Computed values

AgScSe2 (P-3m1) / PET-OMAD-S (machine-learned potential) / cell volume per atom 20.8 Å^3/atom
Na4H3Cl (Pm-3m) / DFT (PBEsol) / cell volume per atom 17.2 Å^3/atom
BeZnS2 (P-4m2), +0.5% uniaxial strain along [100] / DFT (PBE) / cell volume per atom 17.2 Å^3/atom
Cd2O6SnTi (R3) / DFT (PBE) / cell volume per atom 12.9 Å^3/atom
L11 CuPt (R-3m) / DFT (PBEsol) / cell volume per atom 13.4 Å^3/atom
zinc blende InP (F-43m), -1% [111] uniaxial strain / PET-MAD-S 1.6 (machine-learned potential) / cell volume per atom 25.6 Å^3/atom [lab value: unstrained InP (F-43m): volume = 25.27 Å³/atom (diffraction)]
Ge2Sr (P-3m1) / DFT-LDA / cell volume per atom 24.0 Å^3/atom [lab value: volume = 25.11 Å³/atom (diffraction)]
half-Heusler NiSbSc, at 7.5 gigapascals / PET-OMat-S (machine-learned potential) / cell volume per atom 17.8 Å^3/atom
Si5Sn3 (P-43m) / GFN1-xTB (tight binding) / cell volume per atom 25.6 Å^3/atom
CdPbSe2 (R-3m) / DFT-LDA / cell volume per atom 24.3 Å^3/atom
β-AlLi, at 5 gigapascals / PET-MAD-S 1.6 (machine-learned potential) / cell volume per atom 14.5 Å^3/atom
rock salt LaP / DFT (PBEsol) / cell volume per atom 26.7 Å^3/atom [lab value: volume = 27.18 Å³/atom (diffraction)]
BrO3Rb (R3m), (0001) plane strained biaxially by -1% / DFT (PBEsol) / cell volume per atom 17.5 Å^3/atom
B3 AlAs / DFT (PBEsol) / cell volume per atom 22.9 Å^3/atom [lab value: volume = 22.67 Å³/atom (diffraction)]
TaIr2Al (P4/mmm) / DFT (PBEsol) / cell volume per atom 14.5 Å^3/atom
As2BGa (R3m), (0001) plane strained biaxially by -2.25% / PBE+D4 / cell volume per atom 17.5 Å^3/atom
fcc Ti, (111) plane strained biaxially by -0.8% / r2SCAN meta-GGA / cell volume per atom 17.2 Å^3/atom [lab value: unstrained Ti (P63/mmc): volume = 17.66 Å³/atom (diffraction)]
B2 MgSc (Pm-3m) / DFT (PBEsol) / cell volume per atom 22.6 Å^3/atom
Ga3GeH3Si2Sr3 (R3) / DFT (PBEsol) / cell volume per atom 18.3 Å^3/atom
L10 PtZn / DFT (PBE) / cell volume per atom 14.6 Å^3/atom [lab value: volume = 14.40 Å³/atom (diffraction)]
VZrTi2N4 (P4/mmm) / PET-OMat-S (machine-learned potential) / cell volume per atom 10.2 Å^3/atom
rhombohedral GeTe, (0001) plane strained biaxially by +1.6% / r2SCAN meta-GGA / cell volume per atom 28.3 Å^3/atom [lab value: unstrained GeTe (Fm-3m): volume = 27.16 Å³/atom (diffraction)]
RbLuTe2 (R-3m) / PET-OMAD-S (machine-learned potential) / cell volume per atom 35.2 Å^3/atom
half-Heusler TiNiSn (F-43m), at 7.5 GPa / DFT (PBE) / cell volume per atom 16.6 Å^3/atom [lab value: TiNiSn (F-43m) at ambient pressure: volume = 17.47 Å³/atom (diffraction)]
GeMgSe3 (R-3) / PET-OMAD-S (machine-learned potential) / cell volume per atom 22.2 Å^3/atom
ceria (CeO2) (Fm-3m), -1% biaxial strain in the (001) plane / SevenNet-0 (machine-learned potential) / cell volume per atom 13.4 Å^3/atom [lab value: unstrained CeO2 (Fm-3m): volume = 13.18 Å³/atom (298 K, diffraction)]
LaPbSn2 (P4/mmm) / WC / cell volume per atom 27.9 Å^3/atom
Na2Te (Fm-3m), at 4.5 GPa / DFT-LDA / cell volume per atom 26.1 Å^3/atom [lab value: Na2Te (Fm-3m) at ambient pressure: volume = 32.42 Å³/atom (diffraction)]
Ag4CdMg3 (Im-3m) / DFT (PBE) / cell volume per atom 18.8 Å^3/atom
OZn (F-43m), +2.4% [110] uniaxial strain / DFT (PBE) / cell volume per atom 12.5 Å^3/atom [lab value: unstrained OZn (P63mc): volume = 11.90 Å³/atom (293 K, diffraction)]
AlMoRu2 (Fm-3m) / DFT (PBE) / cell volume per atom 14.4 Å^3/atom
Ba2N (R-3m) / DFT (PBEsol) / cell volume per atom 33.2 Å^3/atom [lab value: volume = 35.03 Å³/atom (293 K, diffraction)]